C18H12N4 (P-1), at p = 2 GPa by HSE06+D3(BJ) => calculated band gap Eg 1.97 eV
calcium gold arsenide CaAuAs (P-6m2), +2.4% uniaxial deformation along [1-100], cell otherwise fixed by r2SCAN meta-GGA => calculated band gap Eg 0.00 eV
zinc tin selenide Zn2SnSe4 (I-4) by PBE0 => calculated band gap Eg 2.36 eV
C16H11ClO (P1), biaxially strained by +1% in the (001) plane by PBEsol+D3 => calculated band gap Eg 2.18 eV
silver gallium telluride (AgGaTe2) (I-42d) by r²SCAN+rVV10 => calculated band gap Eg 0.70 eV [experimental value: band gap 1.32 eV (chalcopyrite, 298 K, direct)]
Cu-In-Sn-Bi compound Cu3InSnBi (R3), in the Au3InSnBi lattice by DFT-LDA => calculated band gap Eg 0.00 eV
HfZrMo4O16 (Pm), +1.6% biaxial strain in the (001) plane, other dimensions held by CAM-B3LYP => calculated band gap Eg 8.05 eV
Ti-Fe-Ir compound TiFe4Ir (F-43m), uniaxially strained by +2.4% along [001] by HSE06 hybrid DFT (remark: doubtful) => calculated band gap Eg 0.00 eV
Cs2AgSiBr5Cl (I4mm) by HSE03 => calculated band gap Eg 0.00 eV
CuIn2SbSe2 (I-4m2) by HSE06 hybrid DFT => calculated band gap Eg 0.26 eV
Ni2GaSnAl (Cm) by HSE06 hybrid DFT => calculated band gap Eg 0.00 eV
Al7PAs2Sb4 (R3m), at p = 4 GPa by evGW0@PBEsol => calculated band gap Eg 1.10 eV
magnesium cadmium mercury telluride Mg3Cd2HgTe6 (Cm) by M06-SX => calculated band gap Eg 1.96 eV
ordered Ga0.2Al0.8N (I4/m) by WC => calculated band gap Eg 3.37 eV
Cu2SiSe3 (Cm), Cm order with 50% unlike pairs by AM05 => calculated band gap Eg 0.00 eV
sodium hydrogen selenide (NaHSe) (P4/nmm), in the NaHS lattice by HSE06+D3 (remark: doubtful: two programs disagree under rev-vdW-DF2) => calculated band gap Eg 3.43 eV
titanium zirconium vanadium telluride TiZrVTe6 (Cm), biaxially strained by +1.6% in the (001) plane by rVV10 => calculated band gap Eg 0.00 eV
Hg3Zn3Se4Te2 (P3m1), biaxially strained by +2% in the (0001) plane by B3LYP (remark: doubtful: the k-mesh, or the interpolation on it, may be too coarse) => calculated band gap Eg 0.31 eV
C4H3N3 (Pc) by rVV10 => calculated band gap Eg 4.12 eV
C4H12F4O2Se2Pb2 (P-1), at 4.5 GPa by HSE06 hybrid DFT => calculated band gap Eg 5.06 eV
In2AlPAs2 (Imm2) by HSE06 hybrid DFT => calculated band gap Eg 1.21 eV
Ta-Ru compound Ta5Ru (Cmmm) by SCAN+rVV10 => calculated band gap Eg 0.00 eV
niobium boride Nb3B4 (Immm) by HSE06 hybrid DFT => calculated band gap Eg 0.00 eV [experimental value: band gap 0 eV (metallic, no gap)]
SnGeSeTe (R3m), uniaxially strained by +1% along [0001] by HSE06 hybrid DFT => calculated band gap Eg 0.34 eV
Ge6SnSSe6 (R3m) by HISS => calculated band gap Eg 0.33 eV
yttrium scandium oxide Y2Sc2O (P4/mmm), at p = 6 GPa by r2SCAN meta-GGA => calculated band gap Eg 0.00 eV
rubidium lead hafnium selenide Rb2PbHfSe4 (P-1), atomic ordering with P-1 symmetry by B3PW91 => calculated band gap Eg 2.70 eV
niobium diarsenide (NbAs2) (C2/m), biaxially strained by +2.4% in the (001) plane by r2SCAN meta-GGA => calculated band gap Eg 0.00 eV [experimental value: unstrained NbAs2 (C2/m): band gap 0 eV (a metal, no gap)]
Ru-Ni-Pt compound RuNi3Pt2 (P3m1), in the RuNi3Cu2 lattice by r2SCAN meta-GGA => calculated band gap Eg 0.00 eV
manganese ruthenium germanide MnRu3Ge4 (R3) by BEEF-vdW => calculated band gap Eg 0.00 eV
ZrTa2SiC4 (P3m1) by r2SCAN meta-GGA => calculated band gap Eg 0.00 eV
barium lanthanum ruthenium oxide Ba2LaRuO6 (R-3), uniaxially strained by +2% along [0001] by evGW@r²SCAN => calculated band gap Eg 2.48 eV